Computed values

[r2SCAN] Mg2HgMnTe4 [P3m1] (remark: not the ground state): magnetic moment per atom = 0.6 μ_B/atom
[PET-OMAD-S (machine-learned potential)] Nb8Au [I4/mmm], +2% biaxial strain in (001), no Poisson relaxation: energy relative to the unstrained structure = 14.23 meV atom⁻¹, average in-plane stress (tensile positive) = 6.256 GPa
[SG4] La4GeP2Se [Imma]: calculated band gap Eg = 0.0 eV
[HSE06] CdRuNi2C [P4/mmm]: V/N = 12 Å3/atom
[PBEsol] ordered Hg0.4Zn0.6S0.4Te0.6 [R3m], uniaxial strain ∥ [1-100]: +1.5%: V/N = 27 Å3/atom
[PET-MAD-S 1.6 (machine-learned potential)] Ti2WP2 [P4/mbm]: Voigt–Reuss–Hill shear modulus = 81.09 GPa, modulus of elasticity (Hill average) = 209.6 GPa, elastic stiffness coefficient c11 = 276.2 GPa, elastic stiffness coefficient c12 = 131.9 GPa, elastic stiffness coefficient c13 = 129.5 GPa, elastic stiffness coefficient c33 = 201.6 GPa
[MACE-MPA-0 (machine-learned potential)] Zr2WAu [P4/mmm]: lowest optical phonon frequency at Γ (imaginary shown as negative) = 81.77 1/cm
[r2SCAN] OsIn3 [P42/mnm]: average electron effective mass = 0.58 mₑ
[BLYP] BaVCl6 [R-3], 120° spin spiral: highest spin moment of any atom = 0.888 μ_B, energy relative to the ferromagnetically initialized solution = 6.083 meV per V atom
[MN15-L] 1T-zirconium ditelluride [P-3m1], uniaxial strain ∥ [1-100]: -0.8%: calculated band gap Eg = 0.0 eV
[vdW-DF-cx] Ca3Ta2O3Se4 [P63], lattice fixed to that of Ca3Ta2O3S4 (remark: doubtful: the average over energy may be far from the value at the Fermi level itself, and can even change the other way): average DOS within approximately ±0.4 eV of the Fermi level = 0.265 states/eV per atom
[r2SCAN] pre-perovskite PbTiO3 [I4/m], at 5 GPa: V/N = 14 Å3/atom [measured: PbTiO3 (I4/m) at ambient pressure: volume 14.65 Å³/atom (293 K, diffraction)]
[HSE06] Hg3Pb2S2Te3 [Cm] (remark: doubtful: it includes the strain energy of another functional's geometry): E_form = -0.3 eV per atom
[PBEsol] GaAl2P3 [P3m1], uniaxial [0001] strain of +1.6%, laterally clamped: lowest optical phonon frequency at Γ (imaginary shown as negative) = 85.20 1/cm
[evGW0@PBEsol] AuBSe2 [I-42d]: calculated band gap Eg = 1.4 eV
[rev-vdW-DF2] Al2TeSe [P-6m2]: calculated Eg^dir = 1.102 eV
[r2SCAN] ordered Hg0.4Cd0.6Te [R3m]: V/N = 35 Å3/atom
[PBEsol] Fe2Mn [Immm] (remark: not the ground state; doubtful): compression modulus = 194 GPa
[MACE-MPA-0 (machine-learned potential)] Hf8Ta [I4/mmm]: V/N = 22 Å3/atom
[rVV10] C2H5Cl [P21/c], at 3 GPa (remark: without LO-TO splitting): highest phonon wavenumber at q = 0 (without LO–TO splitting) = 3117 1/cm
[LDA] ordered CuGaS1.5Te0.5 [C2]: E_form = -0.5 eV per atom
[MACE-MPA-0 (machine-learned potential)] Ir4Fe [R-3m] (remark: without LO-TO splitting): highest phonon wavenumber at q = 0 (without LO–TO splitting) = 240 1/cm
[r2SCAN] Nb3HfO8 [Pmmm]: mass density = 6.752 g cm⁻³, average nearest-neighbor distance = 2.031 Å, a = 3.020 Å, b lattice parameter = 6.865 Å, lattice parameter c = 6.941 Å, average distance from the Hf site to its 6 nearest neighbors = 2.058 Å
[HSEsol] half-Heusler TiNiGe [F-43m]: compression modulus = 175 GPa
[WC] Sr3Ga3Ge2TaO14 [P321], biaxially strained by +2% in the (0001) plane: calculated band gap Eg = 3.4 eV
[PBEsol] ordered Al2Zr0.5Ti0.5O5 [Amm2]: average electron effective mass = 3.87 mₑ
[SevenNet-0 (machine-learned potential)] ordered Ba0.5Sr0.5CuSF [P4mm]: Voigt–Reuss–Hill shear modulus = 23.38 GPa, modulus of elasticity (Hill average) = 62.08 GPa, elastic stiffness coefficient c11 = 95.10 GPa, elastic stiffness coefficient c12 = 39.52 GPa, elastic stiffness coefficient c13 = 47.31 GPa, elastic stiffness coefficient c33 = 81.71 GPa
[PBEsol] VTi5C6 [C2/m], biaxially strained by +0.75% in the (100) plane: average DOS within approximately ±0.4 eV of the Fermi level = 0.262 states/eV per atom, energy relative to the unstrained structure = 1.890 meV atom⁻¹, average in-plane stress (tensile positive) = 4.303 GPa
[PET-OMat-S (machine-learned potential)] YCoGa5 [P4/mmm]: V/N = 17 Å3/atom
[TM] Ti6PdIn [Pm-3], pressure: 1.5 GPa: calculated band gap Eg = 0.0 eV
[r²SCAN+D3(BJ)] VSn2S6 [R-3]: E_form = -0.7 eV per atom
[MACE-MPA-0 (machine-learned potential)] CO2 (carbon dioxide) [P42/mnm], P42/mnm symmetry prior to optimization (remark: doubtful: it includes the strain energy of another functional's geometry): structural energy difference relative to the Pa-3 form = 2.15 meV atom⁻¹